Simulation summary

HSE06 predicts that BiIn2O2F5 in Cmc21 has a theoretical E$_g$ (direct) of 3.42 eV and a bandgap calculated with spin–orbit coupling (SOC) of 3.32 eV.

HSE06 predicts that Ba7SiO4(BO3)3Br in P63mc has a theoretical E$_g$ (direct) of 5.71 eV.

HSE06 predicts that SrZn$_2$N$_2$ in P6$_3$/mmc has a theoretical E$_g$ (direct) of 1.43 eV, a bandgap calculated with spin–orbit coupling (SOC) of 1.43 eV, a theoretical density of 6.10 g cm⁻³ and an energy above the convex hull of competing phases of 32 meV/atom. In the lab, SrZn2N2 (P-3m1) shows a band gap of 1.6 eV (powder).

HSE06 gives AlB$_3$C$_3$ in P6$_3$22 a theoretical E$_g$ (direct) of 1.30 eV.

HSE06 predicts that AuTi$_3$Cl$_5$ in Cm has a theoretical E$_g$ (direct) of 1.06 eV and a bandgap calculated with spin–orbit coupling (SOC) of 1.02 eV.

HSE06 gives InGaAs$_2$ in Pna2$_1$ a theoretical E$_g$ (direct) of 0.90 eV and a bandgap calculated with spin–orbit coupling (SOC) of 0.78 eV. Experimentally, Ga0.5In0.5As (alloy) has a band gap of 0.8 eV (polycrystal, 100 K, direct, n = 5e16 to 2.5e18 cm-3, photoconductivity). Experimentally, Ga0.5In0.5As (alloy, F-43m) has a band gap of 0.75 eV.

HSE06 predicts that BaAgCuGeS4 in C2 has a theoretical E$_g$ (direct) of 1.84 eV.

PBE0 gives Li2WO4 in Fd-3m a theoretical E$_g$ (direct) of 7.28 eV, a bandgap calculated with spin–orbit coupling (SOC) of 7.24 eV, a theoretical density of 5.73 g cm⁻³ and an energy above the convex hull of competing phases of 49 meV/atom. Measurements on Li2WO4 (R-3) find an optical gap of 3.5 eV (indirect allowed Tauc fit, UV-Vis Kubelka-Munk Tauc plot).